{"formula": "orthorhombic HfWS4", "sg": "Cmm2, No. 35", "xc": "r²SCAN+D3(BJ)", "density of states within about 0.2 eV of the Fermi energy [states/eV per atom]": 0.524}
{"formula": "tetragonal MnWTi", "sg": "I4mm, No. 107", "case": "biaxially strained by +2% in the (110) plane", "xc": "DFT-PBEsol", "density of states within about 0.2 eV of the Fermi energy [states/eV per atom]": 0.441, "⟨v_F⟩ [10⁵ m/s]": 5.204, "strain-induced change in total energy [meV/atom]": 11.53, "average in-plane stress (tensile positive) [GPa]": 6.645}
{"formula": "rhombohedral Ni2PtTe3Se3", "sg": "R3, No. 146", "case": "with the lattice vectors of PtPd2Te3Se3", "xc": "rev-vdW-DF2", "density of states within about 0.2 eV of the Fermi energy [states/eV per atom]": 0.463}
{"formula": "tetragonal Al5Rh2Ta", "sg": "I4/mmm, No. 139", "case": "under 6 GPa", "xc": "WC", "density of states within about 0.2 eV of the Fermi energy [states/eV per atom]": 0.166}
{"formula": "orthorhombic AlTaF5", "sg": "Immm, No. 71", "xc": "LAK", "remark": "doubtful: a missing or small moment may come from starting with too little spin, or none", "density of states within about 0.2 eV of the Fermi energy [states/eV per atom]": 0.995}
{"formula": "HfPSe", "sg": "Immm", "xc": "DFT-PBEsol", "density of states within about 0.2 eV of the Fermi energy [states/eV per atom]": 0.145}
{"formula": "rhombohedral FeRh4", "sg": "R-3m, No. 166", "case": "under 8 GPa", "xc": "DFT-PBEsol", "density of states within about 0.2 eV of the Fermi energy [states/eV per atom]": 1.254, "spin polarization near E_F [%]": -2.18, "highest spin magnetic moment among all atomic sites [Bohr magnetons]": 2.446}
{"formula": "rhombohedral GaPd2RhSc4", "sg": "R-3m, No. 166", "xc": "DFT-r2SCAN", "density of states within about 0.2 eV of the Fermi energy [states/eV per atom]": 0.482}
{"formula": "cubic NiCo", "sg": "Pm-3m, No. 221", "xc": "mBEEF", "density of states within about 0.2 eV of the Fermi energy [states/eV per atom]": 0.966, "⟨v_F⟩ [10⁵ m/s]": 3.930, "spin polarization near E_F [%]": -68.50, "highest spin magnetic moment among all atomic sites [Bohr magnetons]": 1.984, "experimental value": "NiCo (alloy, Fm-3m): ordered moment 1.8 μB (for Co, neutron diffuse scattering)"}
{"formula": "tetragonal Al2Nb3", "sg": "P4/mbm, No. 127", "xc": "DFT-r2SCAN", "density of states within about 0.2 eV of the Fermi energy [states/eV per atom]": 0.372}
{"formula": "Ta2AuNiCu2In2", "sg": "P-4m2", "xc": "optPBE-vdW", "density of states within about 0.2 eV of the Fermi energy [states/eV per atom]": 0.570}
{"formula": "tetragonal Zn4Fe3Ru", "sg": "P4/mmm, No. 123", "xc": "DFT (LDA)", "density of states within about 0.2 eV of the Fermi energy [states/eV per atom]": 0.818, "spin polarization near E_F [%]": -49.49, "highest spin magnetic moment among all atomic sites [Bohr magnetons]": 2.216}
{"formula": "trigonal W5Ti4", "sg": "P-3m1, No. 164", "case": "biaxially strained by -1% in the (10-10) plane", "xc": "DFT-PBEsol", "density of states within about 0.2 eV of the Fermi energy [states/eV per atom]": 1.292, "strain-induced change in total energy [meV/atom]": 2.563, "average in-plane stress (tensile positive) [GPa]": -2.874}
{"formula": "hexagonal SnNi3", "case": "under 8 GPa", "xc": "LAK", "density of states within about 0.2 eV of the Fermi energy [states/eV per atom]": 0.543}
{"formula": "trigonal Ti3S4SeTe", "sg": "P3m1, No. 156", "case": "under 2 GPa", "xc": "TASK", "density of states within about 0.2 eV of the Fermi energy [states/eV per atom]": 0.275}
{"formula": "Y2AsBi", "sg": "P4/mmm", "xc": "DFT-HSE06", "density of states within about 0.2 eV of the Fermi energy [states/eV per atom]": 0.067}